Calculated properties

- AlN (#216): r2SCAN0 volume 10.3 Å³ per atom [measured: AlN (P63mc): volume = 10.43 Å³/atom (diffraction)]
- AuCu3Al2 (I41/amd): r2SCAN+rVV10 volume 13.3 Å³ per atom